At the revPBE level, the (110) surface of Sn<sub>2</sub>GeSi (#12) (film thickness: 6.1 Å, termination: H) shows a VBM depth below vacuum of 4.96 eV. At the LDA+SOC level, a two-dimensional crystal of γ-GaSe (#160) (2-layer-thick film) shows a VBM depth below vacuum of 5.64 eV. As measured, GaSe (P-6m2) has an ionisation energy of 5.4 eV (ultraviolet photoemission in ultrahigh vacuum). At the PBE level, the (111) surface of cubic BaF2 (Fm-3m) (7.2 Å film) shows a VBM depth below vacuum of 7.21 eV. At the LDA level, a two-dimensional crystal of Sb<sub>2</sub>Se<sub>2</sub>Te (#160) (2-layer-thick film) (remark: doubtful) shows a VBM depth below vacuum of 5.52 eV. According to PBEsol, a sheet of Sn2SSe (Amm2) (1 layer) (remark: doubtful) has a VBM depth below vacuum of 4.38 eV. According to revPBE, the (100) surface of HfO<sub>2</sub> (#29) (thickness t = 10.4 Å) (remark: doubtful: the cells may differ in a second way, such as a distortion that only some of them made, so their differences needn't come from the stated change) has a VBM depth below vacuum of 7.04 eV. At the PBE level, the (0001) surface of phenacite-type Ge<sub>3</sub>N<sub>4</sub> (thickness t = 4.6 Å) shows a VBM depth below vacuum of 6.17 eV. At the LDA level, a two-dimensional crystal of GeSb<sub>2</sub>Te<sub>4</sub> (#160) (1L) (remark: doubtful) shows a VBM depth below vacuum of 4.77 eV. At the r2SCAN+D3(BJ) level, the (11-20) surface of In<sub>2</sub>Ga<sub>3</sub>As<sub>5</sub> (#160) (thickness t = 6.2 Å) shows a VBM depth below vacuum of 5.18 eV. According to PBE, the (010) surface of příbramite (CuSbSe2) (Pnma) (6.1 Å film) has a VBM depth below vacuum of 4.96 eV. As measured, CuSbSe2 (Pnma) has an ionisation energy of 4.88 eV (hydrazine solution-processed film). At the HSE06@PBE level, the (100) surface of GaAl4P5 (Imm2) (3.9 Å film) shows a VBM depth below vacuum of 6.49 eV. At the rev-vdW-DF2 level, a two-dimensional crystal of GeCrTe<sub>3</sub> (#148) (2-layer-thick film) shows a VBM depth below vacuum of 5.13 eV. According to PBEsol, the (110) surface of Sr<sub>2</sub>HfSiO<sub>6</sub> (#225) (thickness t = 8.2 Å) has a VBM depth below vacuum of 5.19 eV. According to PBEsol, the (11-20) surface of CdZnO<sub>2</sub> (#156) (thickness t = 10.1 Å) has a VBM depth below vacuum of 5.79 eV. At the PBE level, the (11-20) surface of WZ InP (thickness t = 6.3 Å) shows a VBM depth below vacuum of 5.49 eV. Measurements on InP (F-43m) find an ionisation energy of 5.7 eV (photoemission threshold). According to PBE0@PBE, the (10-10) surface of CsCaBr<sub>3</sub> (#194) (thickness t = 20.0 Å) has a VBM depth below vacuum of 7.33 eV. At the HSE06 level, a (11-20)-cut slab of ScAlN<sub>2</sub> (approximately 9 Å thick, {110} in cubic notation, with indium replacing the outermost aluminum) shows a VBM depth below vacuum of 4.33 eV. According to HSE03, a sheet of Sn2S3Se (Pmc21) (2 layers) (remark: doubtful) has a VBM depth below vacuum of 6.88 eV. According to PBE, the (11-20) surface of K2Pb2PSb (P3m1) (6.7 Å film) has a VBM depth below vacuum of 3.45 eV. According to HSE06, the (110) surface of CdTe (thickness t = 11.7 Å) has a VBM depth below vacuum of 5.77 eV. Experiment gives the (110) surface of CdTe (F-43m) an ionisation energy of 5.78 eV ((110) face). According to HSEsol, a two-dimensional crystal of BiSb<sub>3</sub>Te<sub>6</sub> (#6) (1L) has a VBM depth below vacuum of 5.34 eV. At the PBE level, the (110) surface of Sc<sub>2</sub>YN<sub>3</sub> (#139) (thickness t = 6.9 Å) shows a VBM depth below vacuum of 2.90 eV. At the WC level, the (100) surface of InAl<sub>2</sub>Sb<sub>3</sub> (#119) (thickness t = 11.1 Å) shows a VBM depth below vacuum of 4.73 eV. According to PBEsol, the (100) surface of Pb<sub>2</sub>SSe (#129) (thickness t = 8.6 Å) has a VBM depth below vacuum of 4.55 eV. At the HSE06@PBE level, a sheet of 1T-HfS2 (P-3m1) (2 layers) shows a VBM depth below vacuum of 6.88 eV. At the LDA level, the (010) surface of Ag<sub>4</sub>SeTe (#7) (thickness t = 8.7 Å) shows a VBM depth below vacuum of 5.11 eV. At the PBEsol level, a (0001)-cut slab of Si<sub>3</sub>N<sub>4</sub> (roughly 7 Å in thickness, outermost N sites occupied by P) shows a VBM depth below vacuum of 5.84 eV. According to PBEsol, the (11-20) surface of GaAlP<sub>2</sub> (#160) (thickness t = 7.8 Å) has a VBM depth below vacuum of 5.60 eV. At the HSE06 level, a two-dimensional crystal of Na<sub>2</sub>ReI<sub>3</sub>Br<sub>3</sub> shows a VBM depth below vacuum of 7.15 eV. According to rev-vdW-DF2, the (100) surface of In<sub>2</sub>AlP<sub>2</sub>As (#44) (thickness t = 8.3 Å) has a VBM depth below vacuum of 5.48 eV. According to HSE06@PBE, the (11-20) surface of wurtzite ZnS (thickness t = 5.8 Å) has a VBM depth below vacuum of 7.07 eV. In experiments on ZnS (phase not stated), the ionisation energy is 7.5 eV. At the HSE06 level, the (010) surface of Hg<sub>2</sub>ZnSTe<sub>2</sub> (#44) (thickness t = 8.8 Å) shows a VBM depth below vacuum of 5.29 eV.